Computed values

At the GGA-PBEsol level, beta-lithium sulfate shows a V/N of 12 Å³/atom. In the lab, it shows a volume of 11.70 Å³/atom (diffraction).

At the GGA-PBEsol level, carbon on the boron site (C_B) in orthorhombic ruthenium diboride (1 in 16) shows an energy of substitution of 2.0 eV.